hexagonal NbTe (#194) was studied in WC, where its density of states within about 0.2 eV of the Fermi level equals 0.517 states/eV per atom and its mean Fermi velocity equals 3.962 10⁵ m/s.
monoclinic BaO$_{3}$Sn$_{2}$ (#15) was studied in HSE, where its calculated smallest direct gap equals 2.296 eV.
tetragonal Ir$_{8}$Ru (#139) (+3% strain along the [100] axis, no transverse cell relaxation) was studied in GGA-PBEsol, where its density of states within about 0.2 eV of the Fermi level equals 0.892 states/eV per atom, its energy relative to the unstrained cell equals 26.01 meV/atom and its uniaxial stress, positive in tension equals 18.92 GPa.
Within GGA-PBEsol, tetragonal Cd$_{4}$MnRh$_{2}$ (#123) is found to have an elastic Debye temperature of 229.8 K.
tetragonal As$_{3}$Mg$_{2}$RbZn$_{2}$ (#115) was studied in GGA-PBEsol, where its volume equals 23.5 Å³/atom.
hexagonal RbS$_{4}$Sc$_{2}$Tl (#187) was studied in PET-MAD-S 1.6+D3(BJ) (machine-learned potential), where its bulk modulus equals 52 GPa.
Within PET-OMAD-S (machine-learned potential), rhombohedral ordered Ti$_{0.25}$Zr$_{0.75}$S$_{1.5}$Se$_{0.5}$ (#166) is found to have a volume of 22.1 Å³/atom.
Within GGA-PBEsol, L12 AuPd$_{3}$ (remark: doubtful) is found to have a density of states within about 0.2 eV of the Fermi level of 1.351 states/eV per atom.
Within DD-PBE0+SOC, triclinic C$_{18}$H$_{12}$IN$_{3}$O$_{3}$ (#2) is found to have a calculated band gap of 4.12 eV.
triclinic CaCdCu$_{4}$Mg$_{4}$ (#2) was studied in PET-OMat-S (machine-learned potential), where its lowest optical phonon at the zone centre (negative if imaginary) equals 51.44 cm⁻¹.
tetragonal Sn$_{3}$U (#123) (under biaxial strain of +4.5% in the (110) plane) was studied in GGA-PBEsol, where its volume equals 25.2 Å³/atom. In the lab, unstrained Sn3U (Pm-3m) shows a volume of 24.49 Å³/atom (diffraction).
Within PET-OMat-S (machine-learned potential), wurtzite BeO (-3.6% axial strain in the [1$\bar{1}$00] direction) is found to have an energy relative to the unstrained cell of 10.90 meV/atom and a uniaxial stress, positive in tension of -14.23 GPa.